First-principles data

Task: estimate the DFT (LDA) result for the neutral Ga self-interstitial (Ga_i) in gallium aluminum antimonide (GaAl4Sb5) in Cm, No. 8 (30-atom host supercell).
Answer: calculated widest gap near the Fermi level 0.855 eV and calculated gap between filled and empty levels 0.000 eV
As measured, Al0.8Ga0.2Sb (alloy, F-43m) has a band gap of 1.49 eV (300 K, cast ingot, p-type 8.6e17 to 2.8e18 cm-3, optical).

Task: estimate the DFT-PBE result for the (001) face of strontium copper oxide (SrCuO2) in Cmcm, No. 63 (4.0 Å thick layer).
Answer: mean distance to the nearest neighbour 2.000 Å, distance between the film's outermost nuclei 2.379 Å and shortest distance between two atoms 1.836 Å

Q: What does DFT-PBE give for a neutral Y-on-Sn antisite (YSn) in cubic YSn3 (in the yttrium-rich limit, using a cell of 32 atoms) (remark: doubtful: it includes the strain energy of another functional's geometry)?
A: The defect formation energy is -1.21 eV.

Q: What does DFT (LDA) give for the (001) face of MgPb intermetallic in Pmma, No. 51 (16.0 Å thick layer) (remark: doubtful: it includes the strain energy of another functional's geometry)?
A: The surface energy is 0.57 J/m².

Task: estimate the DFT-PBE result for F substituting for O (next to 2 Zr) in HfZrO4 in P-4m2 (12.5% F).
Answer: largest spin moment on one atom 0.149 μB

Q: What does PBE+D3(BJ) give for a Cd atom occupying an Al lattice site (CdAl) (site 1 of 4) in Al4Se3S in P3m1, No. 156 (1/16 substitution) (remark: doubtful: the moment doesn't fit the electron count, so bands are partly filled on this k-mesh)?
A: The net spin moment of the cell is 0.559 μB and the largest spin moment on one atom is 0.040 μB.

Q: What does r²SCAN+SOC give for the (11-20) face of lithium magnesium mercury germanide (Li4MgHg2Ge) in R3m, No. 160 (6.8 Å thick layer)?
A: The calculated band gap is 0.00 eV.

Q: What does DFT-PBEsol give for a Cl atom occupying a S lattice site (ClS) in a sheet of GeS (1/16 substitution)?
A: The work function is 4.15 eV.

Q: What does MACE-MPA-0 (machine-learned potential) give for a neutral Zn-on-Pb antisite (ZnPb) in ZnPb intermetallic in Pm-3m, No. 221 (in the lead-rich limit, using a cell of 32 atoms)?
A: The defect formation energy is -0.32 eV.

Q: What does PBEsol+D3(BJ) give for the (110) face of zincblende GaN in F-43m, No. 216 (6.4 Å thick layer)?
A: The ionization potential is 5.89 eV.
In experiments on GaN (P63mc), the ionisation energy is 7.5 eV (p-type; sum of electron affinity and band gap).

Task: estimate the DFT (LDA) result for the (010) surface of BeZnSTe in Cm (5.8 Å film).
Answer: calculated smallest direct gap 1.931 eV

Q: What does SevenNet-l3i5 (machine-learned potential) give for the (010) face of CoNiGeSi in P21/m, No. 11 (4.9 Å thick layer)?
A: The surface energy is 1.37 J/m².

Task: estimate the DFT-PBE result for the (001) face of FeB-type MnB (4.1 Å thick layer) (remark: doubtful).
Answer: work function 4.71 eV

Task: estimate the DFT-PBEsol result for WGeSi in P4/nmm.
Answer: calculated band gap 0.00 eV

Task: estimate the hybrid DFT (HSE06) result for the (11-20) face of magnesium zinc oxide (MgZnO2) in P3m1, No. 156 (9.9 Å thick layer).
Answer: calculated band gap 3.67 eV
As measured, Mg0.5Zn0.5O (alloy) has a band gap of 4.5 eV (film, metastable solid solution).

Q: What does HSE06@PBE give for Ruddlesden-Popper Ba2PbO4?
A: The calculated band gap is 2.36 eV.
Measurements on Ba2PbO4 (I4/mmm) find an optical gap of 1.45 eV (from a Tauc plot, at an unstated temperature, by diffuse reflectance, on a powder).